Computed values

DFT-PBE run on ZrNiSi2 (Pmn2_1), biaxially strained by -1.5% in the (100) plane finished: DOS within ~0.2 eV of EF = 0.278 states/eV per atom, energy relative to the unstrained structure = 4.524 meV/atom, average in-plane normal stress (+ tensile, − compressive) = -3.491 GPa
AM05 run on AuCr2FeO4 (C2/m) finished: DOS within ~0.2 eV of EF = 0.479 states/eV per atom, spin polarisation near the Fermi level = -96.77 %, maximum atom-resolved spin moment = 3.046 Bohr magnetons
MS2 run on ordered Ta0.5Nb0.5C (R-3m) finished: DOS within ~0.2 eV of EF = 0.341 states/eV per atom, mean Fermi velocity ⟨vF⟩ = 7.576 10⁵ m/s
DFT-PBE run on TiTaRuAl (P4mm) finished: DOS within ~0.2 eV of EF = 1.137 states/eV per atom, mean Fermi velocity ⟨vF⟩ = 2.434 10⁵ m/s, orientationally averaged unscreened plasma frequency = 4.009 eV, bare in-plane plasma frequency ωp,ab = 4.543 eV, free-carrier plasma energy in the c direction = 2.638 eV, direction-averaged ρλ = 9.286 10⁻¹⁶ Ω m²
BLYP run on MnB2 (P6/mmm) (remark: not the ground state) finished: DOS within ~0.2 eV of EF = 0.370 states/eV per atom, mean Fermi velocity ⟨vF⟩ = 4.286 10⁵ m/s, spin polarisation near the Fermi level = 4.79 %, maximum atom-resolved spin moment = 1.884 Bohr magnetons [expt.: ordered moment = 2.6 μB (for Mn, 77 K)]
DFT-r2SCAN run on ordered Sn0.5Ge0.5 (Pmma), at a pressure of 6 GPa (remark: doubtful) finished: DOS within ~0.2 eV of EF = 0.036 states/eV per atom
DFT-PBE run on GaVS4 (Cmmm), at a pressure of 10 GPa finished: DOS within ~0.2 eV of EF = 0.382 states/eV per atom
DFT-PBE run on IrPd3Si4 (Pm), fixed IrNi3Si4 cell finished: DOS within ~0.2 eV of EF = 0.199 states/eV per atom
DFT (LDA) run on ordered Mg0.5Zn0.5S (P4/mmm) finished: DOS within ~0.2 eV of EF = 0.173 states/eV per atom, mean Fermi velocity ⟨vF⟩ = 2.576 10⁵ m/s
DFT-PBEsol run on CdAlS2F (P4/mmm), fixed PbAlS2F cell finished: DOS within ~0.2 eV of EF = 0.178 states/eV per atom, Hill-averaged shear modulus GH = 36.55 GPa, VRH-averaged elastic modulus E = 93.82 GPa, C11 = 126.1 GPa, C12 = 74.08 GPa, C13 = 20.54 GPa
DFT (LDA) run on Ga2NP (P-3m1) finished: DOS within ~0.2 eV of EF = 0.313 states/eV per atom, mean Fermi velocity ⟨vF⟩ = 9.465 10⁵ m/s
DFT-PBEsol run on RuNbO4 (Cmmm), applied [100]–[010] shear of +2.25% finished: DOS within ~0.2 eV of EF = 0.596 states/eV per atom, spin polarisation near the Fermi level = -43.17 %, maximum atom-resolved spin moment = 0.577 Bohr magnetons
DFT-PBE run on GdScTe2 (R-3m) (remark: doubtful) finished: DOS within ~0.2 eV of EF = 1.012 states/eV per atom, spin polarisation near the Fermi level = -44.39 %
DFT-r2SCAN run on BaCu2As2 (I4/mmm) finished: DOS within ~0.2 eV of EF = 0.440 states/eV per atom
DFT-r2SCAN run on Ti6MgAlC2 (P4/mmm) finished: DOS within ~0.2 eV of EF = 0.546 states/eV per atom
DFT-PBE run on Sn2HF (P-4m2), at 6 GPa finished: DOS within ~0.2 eV of EF = 0.326 states/eV per atom
DFT-r2SCAN run on Co3Pt3Ni2 (R3m) finished: DOS within ~0.2 eV of EF = 0.880 states/eV per atom, spin polarisation near the Fermi level = -63.43 %, maximum atom-resolved spin moment = 2.156 Bohr magnetons
DFT-PBE run on Ti2NbRu4Al (R-3m), biaxially strained by +0.8% in the (11-20) plane finished: DOS within ~0.2 eV of EF = 0.177 states/eV per atom, energy relative to the unstrained structure = 1.841 meV/atom, average in-plane normal stress (+ tensile, − compressive) = 2.944 GPa
rev-vdW-DF2 run on strontium digallide (P6/mmm) finished: DOS within ~0.2 eV of EF = 0.450 states/eV per atom, mean Fermi velocity ⟨vF⟩ = 5.474 10⁵ m/s
PBE+D3 run on SbIn2P3 (P-6m2) (remark: doubtful) finished: DOS within ~0.2 eV of EF = 0.380 states/eV per atom
DFT-PBEsol run on ordered TiSi0.5Ge0.5 (C2/m), applied [001]–[010] shear of +5.4% finished: DOS within ~0.2 eV of EF = 0.558 states/eV per atom, energy relative to the unstrained structure = 6.523 meV/atom, shear stress = 2.871 GPa
PW91 run on Fe3Co2Ni (P4/mmm) finished: DOS within ~0.2 eV of EF = 1.066 states/eV per atom, spin polarisation near the Fermi level = -70.52 %, maximum atom-resolved spin moment = 2.813 Bohr magnetons
DFT-r2SCAN run on face-centered cubic cobalt finished: DOS within ~0.2 eV of EF = 0.663 states/eV per atom, mean Fermi velocity ⟨vF⟩ = 5.389 10⁵ m/s, spin polarisation near the Fermi level = -60.94 %, maximum atom-resolved spin moment = 1.946 Bohr magnetons [expt.: Co (cubic close-packed (fcc), nanocrystalline, Fm-3m): ordered moment = 1.8 μB (film, 21.6 nm, for Co, 300 K, SQUID magnetometry)]
DFT-PBE run on InWO3 (Pm-3m), -0.75% [001] uniaxial strain (remark: doubtful) finished: DOS within ~0.2 eV of EF = 0.239 states/eV per atom
DFT-PBE run on ordered Si0.5Sn0.5 (Pm-3m) finished: DOS within ~0.2 eV of EF = 0.552 states/eV per atom, mean Fermi velocity ⟨vF⟩ = 13.15 10⁵ m/s, total-energy difference E − E_P-3m1 = 281.1 meV/atom
PBE+D3(BJ)+SOC run on PbGeBi2 (R3m) finished: DOS within ~0.2 eV of EF = 0.572 states/eV per atom, mean Fermi velocity ⟨vF⟩ = 7.420 10⁵ m/s
DFT-PBE run on GeScSbSe2Te2 (I-4m2), -1.2% uniaxial strain along [001] (remark: doubtful) finished: DOS within ~0.2 eV of EF = 0.147 states/eV per atom
DFT-r2SCAN run on A15 Nb3Si (Pm-3n), at a pressure of 2 GPa finished: DOS within ~0.2 eV of EF = 1.244 states/eV per atom
DFT-r2SCAN run on ThGeSe (I4/mmm), +2.4% uniaxial strain along [100] (remark: doubtful) finished: DOS within ~0.2 eV of EF = 0.143 states/eV per atom
DFT-PBE run on Ru7Co (Pmmm), biaxially strained by +2.4% in the (001) plane finished: DOS within ~0.2 eV of EF = 1.265 states/eV per atom, spin polarisation near the Fermi level = -8.00 %, maximum atom-resolved spin moment = 1.281 Bohr magnetons, energy relative to the unstrained structure = 26.98 meV/atom, average in-plane normal stress (+ tensile, − compressive) = 13.11 GPa
DFT (LDA) run on ScBN2 (P-6m2), fixed AlBN2 cell finished: DOS within ~0.2 eV of EF = 0.388 states/eV per atom, mean Fermi velocity ⟨vF⟩ = 2.824 10⁵ m/s
SCAN run on arsenic (Pm-3m) (remark: doubtful) finished: DOS within ~0.2 eV of EF = 0.391 states/eV per atom